Simulation summary

According to r²SCAN+rVV10, Nb4ZrN5 in Immm, No. 71 has a theoretical electronic band gap of 0.00 eV.
In the lab, NaInO2 (R-3m) shows an optical gap of 3.85 eV (from a Tauc plot, at an unstated temperature, by diffuse reflectance, on a powder). At the HSE06@PBE level, NaInO2 in R-3m, No. 166 (biaxial ε∥ = +1.6%, (0001) plane) shows a theoretical electronic band gap of 3.14 eV.